Simulation summary

With HISS, we obtain for C4H14F2CoN2O6 in P2_1/c a mean electron mass of 3.88 electron masses.

With GGA-PBEsol, we obtain for RhPt8 in I4/mmm an energy of formation of 0.0 eV per atom.

With r2SCANh, we obtain for SnPt2S4Se2 in P3m1 ((0001) in-plane biaxial strain of +1.5%, no out-of-plane cell relaxation) a calculated band gap of 1.3 eV.

With GGA-PBEsol, we obtain for ordered Sb1.5PAs1.5Ga in Cm an energy of formation of 0.1 eV per atom.

Calculations on CdZn5SSe5 in P3m1 (uniaxially strained by -2.4% along [11-20]) with HLE17 yield a calculated smallest direct gap of 2.085 eV.

Calculations on Sr4CaCd in P4/mmm with r2SCAN meta-GGA yield a bulk modulus of 16 GPa.

With B3LYP, we obtain for Sr4Hf3O10 in I4/mmm (at 10 GPa) a calculated smallest direct gap of 5.896 eV.

With HSE06 hybrid DFT, we obtain for NaMgAsO4 in I-4 (remark: without LO-TO splitting) a top optical phonon of 878 cm⁻¹.

With MS-PBEl, we obtain for ordered PbGeS0.5Se1.5 in I4/mmm (at 4 GPa) a reflectance at 589 nm of 61.25 %, a refractive index at 589 nm of 5.603, an extinction coefficient at 589 nm of 3.772, a refractive index at 193 nm of 0.887 and an extinction coefficient at 193 nm of 1.499.

Calculations on Ba2ScAl3O8 in P3 with HSE06 hybrid DFT yield a calculated smallest direct gap of 5.435 eV.

Calculations on Sn2BiNbO6 in R3 (uniaxially strained by +3% along [11-20]) with GW (G0W0 from r2SCAN) yield a calculated band gap of 3.0 eV.

With OFR2, we obtain for TaAu3 in Pmmn an energy of formation of 0.0 eV per atom.

With GGA-PBEsol, we obtain for AgC5N6H3 in P21/c (+1.2% uniaxial strain along [001]) (remark: doubtful: the cell isn't fully relaxed) a volume of 11 Å³ per atom. As measured, unstrained AgC5N6H3 (P21/c) has a volume of 10.72 Å³/atom (273 K, diffraction).

With PBEsol+DMFT, we obtain for Zr2VSi2 in P4/mbm a largest lasting moment of a d shell in the paramagnet of 0.521 μB, a largest instantaneous moment of a d shell of 1.983 μB and a mass enhancement of the quasiparticles of 1.304.

Calculations on MnRuSi in Cm (in the MnFeSi lattice) with r2SCAN meta-GGA yield a net moment of 0.0 μB per atom.

Calculations on CoPt2Ni9 in P-3m1 ((0001) biaxial strain, ε = +1%) with PET-OMat-S (machine-learned potential) yield a volume of 12 Å³ per atom.

Calculations on arsenic monosulfide in P-3m1 with MS2 yield a calculated smallest direct gap of 0.227 eV.

Calculations on W2VSnSe8 in P3m1 with rev-vdW-DF2 yield a volume of 22 Å³ per atom.

Calculations on Ca2IrO4 in Cmce (at 8 GPa) with GGA-PBEsol yield a density of states within about 0.4 eV of the Fermi level of 0.467 states/eV per atom.

Calculations on CrBi3Se6S2 in C2/m (in the CrSb3Se6S2 lattice) with rev-vdW-DF2 yield a density of states within about 0.4 eV of the Fermi level of 0.585 states/eV per atom, a spin polarisation near the Fermi level of 12.56 % and a largest spin moment on one atom of 2.190 μB.

Calculations on lanthanum oxysulfide in P-3m1 (in the Pr2O2S lattice) with GGA-PBEsol yield a mean distance to the nearest neighbour of 2.443 Å and a mean distance from the La site to its 4 nearest neighbours of 2.339 Å.

Calculations on Cu2HgGeS2Se2 in Fmm2 with SevenNet-0 (machine-learned potential) yield a lowest optical phonon at the zone centre (negative if imaginary) of 33.85 cm⁻¹.

With PET-OMat-S+D3(BJ) (machine-learned potential), we obtain for C4H12F4O2Se2Sn2 in P-1 (at 1 GPa) a lowest optical phonon at the zone centre (negative if imaginary) of 54.30 cm⁻¹.

Calculations on Rh6AgAuZn4 in I4/mmm with PET-OMat-S (machine-learned potential) (remark: without LO-TO splitting) yield a top optical phonon of 240 cm⁻¹.